crystal, space group, system, lab value, functional, remark, result
Sc3HfSn2N2, P3m1, -, -, DFT-r2SCAN, -, resistivity ρ at 300 K 20.3 micro-ohm cm
ScSb2Se2S2Br, C2/m, +1% uniaxial strain along [010], -, DD-r2SCANH, -, theoretical Eg^dir 2.066 eV
tetragonal Ta2TiMo3, "P4/mmm, #123", -, -, r2SCAN-L, -, volume 16.5 Å3/atom
orthorhombic TaW2MoP4, "Amm2, #38", -, -, PBEsol+DMFT, -, largest screened d-shell local moment in the paramagnetic phase 0.071 Bohr magnetons; largest equal-time local magnetic moment of any d shell 1.715 Bohr magnetons; ratio of the quasiparticle effective mass to the band mass 1.022
monoclinic SnGe3C2, "Cm, #8", at 2 GPa, -, DFT-PBEsol, -, lowest zone-center optical phonon frequency (negative if imaginary) 67.74 cm⁻¹
triclinic InPS2Se2, "P1, #1", -, -, DFT-PBEsol, -, K0 20 GPa
rhombohedral Ta2CoAl3, "R-3m, #166", "ε = +1% along [11-20], all other strain components zero", -, EAM (force field), doubtful: it relaxed to a cell whose proportions differ from the given one's by over 8%, lowest zone-center optical phonon frequency (negative if imaginary) -46.59 cm⁻¹
tetragonal Cs2MgH4, "I4/mmm, #139", "(100) biaxial strain, ε = -1.2%", -, MACE-MPA-0 (machine-learned potential), -, strain-induced change in total energy 0.809 meV per atom; ⟨σ∥⟩ (tension positive) -0.568 GPa
tetragonal Ti4WC4, "I4/m, #87", -, -, DFT-HSE06, -, volume 11.0 Å3/atom
monoclinic GaGe3C3N, "Pm, #6", -, -, BEEF-vdW, -, theoretical band gap 2.05 eV
2H-Ge, -, -, "Ge (Fd-3m): volume = 22.63 Å³/atom (298 K, diffraction)", MACE-MPA-0+D3(BJ) (machine-learned potential), -, volume 23.0 Å3/atom
GeSi5C2, R3m, -, -, rev-vdW-DF2, -, density of states within about 0.2 eV of the Fermi energy 0.154 states/eV per atom